When layered perovskite dipotassium manganese tetrafluoride(0 0 1) surface (13.1 Å thick film) is calculated with DFT (LDA) (remark: doubtful: it includes the strain energy of another functional's geometry), the γ_surf is 0.33 J/m².

When SnSb2S2Te2(10-11) surface [R-3m] (3.5 Å thick film) is calculated with DFT-PBEsol, the γ_surf is 0.42 J/m².

We ran MACE-MPA-0 (machine-learned potential) on the (101) surface of beta-Cu2HgI4 [I-42m] (10.8 Å film) and found that its γ_surf is 0.06 J/m².

We ran DFT-PBEsol on a substitutional As impurity at the S site (AsS) in ReSTe [F-43m] (25% As doping) and found that its cell length a is 10.05 angstrom, its average distance from the impurity site to the 3 nearest atoms is 2.484 angstrom and its lattice volume change on a per-atom basis is 0.276 %.

When LiInS2 [R3m] is calculated with MACE-MPA-0 (machine-learned potential), the volume per atom is 21.0 A^3/atom. Experiment gives LiInS2 (Pna21) a volume of 22.43 Å³/atom (diffraction).

When a two-dimensional crystal of indium(II) sulfide (InS) is calculated with PBE+D3(BJ), the ionization energy is 5.72 eV.

We ran DFT (LDA) on GeSeS [Ima2] (remark: doubtful: it includes the strain energy of another functional's geometry) and found that its E_form is -0.24 eV/atom.

We ran DFT (LDA) on the (100) surface of TiAsTe [Immm] (5.3 Å film) (remark: doubtful: it includes the strain energy of another functional's geometry) and found that its γ_surf is 1.14 J/m².

We ran DFT-PBEsol on alpha-tantalum metal(1 1 1) surface (7.6 Å thick film) and found that its average nearest-neighbor distance ⟨d_NN⟩ is 2.686 angstrom, its film thickness (nucleus to nucleus) is 6.038 angstrom and its minimum interatomic distance is 2.606 angstrom.

We ran DFT-PBE on a neutral Zr monovacancy (VZr) in ZrHf [P-6m2] (cell size N_atoms = 36) and found that its average DOS within approximately ±0.4 eV of the Fermi level is 1.024 states/eV per atom.

We ran WC on the (100) surface of KNi2Se2 [I4/mmm] (7.7 Å film) and found that its electron work function is 3.84 eV.

When a neutral Nb-on-Mo antisite (NbMo) in MoNbSe4 [P-6m2] (cell size N_atoms = 24) is calculated with PBE+D3(BJ) (remark: doubtful), the average DOS within approximately ±0.4 eV of the Fermi level is 0.530 states/eV per atom.

We ran r²SCAN+rVV10 on potassium tetraselenoantimonate (K3SbSe4) [R3c] and found that its calculated E_gap is 1.79 eV.

When Al3Ga2InAs6 [Cm] is calculated with PBE+D4, the E_form is -0.33 eV/atom.

When InScN2 [C2/m] is calculated with DFT-HSE06, the calculated E_gap is 2.61 eV.

We ran DFT-PBEsol on the (110) surface of chalcopyrite ZnSiP2 [I-42d] (7.6 Å film) and found that its ionization energy is 5.51 eV.